Simulation summary

compound & space group & case & method & remark & V/N [Å3/atom] & experiment \\
\hline
AgInSn2 & P4/mmm & - & PBEsol & - & 23.6 & - \\
TiTaAlC & P63mc & - & BEEF-vdW & - & 14.1 & - \\
Ti4S5 & I4/m & - & MACE-MPA-0 (machine-learned potential) & - & 15.8 & - \\
CdZn2S3 & P3m1 & +1.6% biaxial strain in the (11-20) plane & LDA & - & 20.5 & - \\
orthorhombic AgCNS & - & - & TM & doubtful: it relaxed to a cell whose proportions differ from the given one's by over 8% & 18.2 & volume 20.16 Å³/atom (diffraction) \\
Cs3RbTe2 & P-4m2 & (001) in-plane biaxial strain of -1.5% & HSE06 & - & 57.0 & - \\
LaAl3 (lanthanum trialuminide) & Pmmn & - & PET-OMAD-S (machine-learned potential) & - & 21.1 & - \\
Zr3TiO8 & P-43m & - & MACE-MPA-0 (machine-learned potential) & - & 11.3 & - \\
cristobalite-type aluminum orthophosphate & I-4 & (001) in-plane biaxial strain of -1% & PBEsol & - & 15.4 & unstrained AlPO4 (P3121): volume 12.89 Å³/atom (diffraction) \\
Pd9CdIn2 & P-3m1 & - & HISS & - & 16.0 & - \\
MgCuP & F-43m & - & HSE06 & - & 16.5 & - \\
Co2HfSi2 & I4/mmm & (100) in-plane biaxial strain of +1.5% & CHGNet 0.3.0 (machine-learned potential) & - & 13.4 & - \\
Ta2TiAlN2 & P4/nmm & - & PET-MAD-S 1.6 (machine-learned potential) & - & 12.2 & - \\
NbRhPb & F-43m & - & WC & - & 20.1 & - \\
LaScInN3 & P2/m & - & r²SCAN & - & 14.3 & - \\
BaSr2CaSe4 & P2/m & -2% uniaxial strain along [100] & PBEsol & - & 29.8 & - \\